First-principles data

Formula; Symmetry; Case; Functional; Calculated band gap Eg [eV]; observed
1T-stannic selenide; P-3m1; -; r2SCAN+rVV10; 1.00; band gap 1.0 eV (CdI2 type (C6), indirect)
Ag3Al; P-6m2; -; N12-SX; 0.00; -
L12-ordered CoPt3; -; +3.6% shear, axes [110] and [001]; DFT-HSE06; 0.00; -
SrMgAg2In2; C2/m; -; DFT-HSE06; 0.00; -
lutetium sesquisulfide (Lu2S3); Pnma; -; HSE06+D3(BJ); 1.31; Lu2S3 (R-3c): band gap 3.2 eV
Ba3B2Ti3O12; P-62m; -; DFT-HSE06; 3.74; -
Al3BN2Sb2; Cm; -; DFT-r2SCAN; 0.00; -
ordered Sc0.75In0.25N; I4/mmm; -; GW (G0W0@PBE); 1.66; -
Hf2Ti2N3; I4/mmm; -; r2SCAN+rVV10; 0.00; -
hafnium(IV) sulfide (HfS2); C2/m; -; r2SCAN+D3(BJ); 1.35; HfS2 (phase not stated): band gap 1.96 eV (single crystal, 298 K, indirect, E perpendicular to c, optical transmission)
PtSnTe3S; P3m1; -1% axial strain in the [11-20] direction; rev-vdW-DF2; 0.00; -
CrB-type scandium monosilicide; -; -3% axial strain in the [010] direction; HISS; 0.00; unstrained ScSi (Cmcm): band gap 0 eV (metallic, no gap)
Pd5Mn; Cmmm; -; optB86b-vdW; 0.00; -
MgZn3TeS2Se; Amm2; -; DFT-PBEsol; 0.55; -
AlGeTe3; C2/m; -; r2SCAN+rVV10; 1.33; -
Ti2S; P-3m1; -; DFT-HSE06; 0.00; Ti2S (Pnnm): band gap 0 eV (metallic, no gap)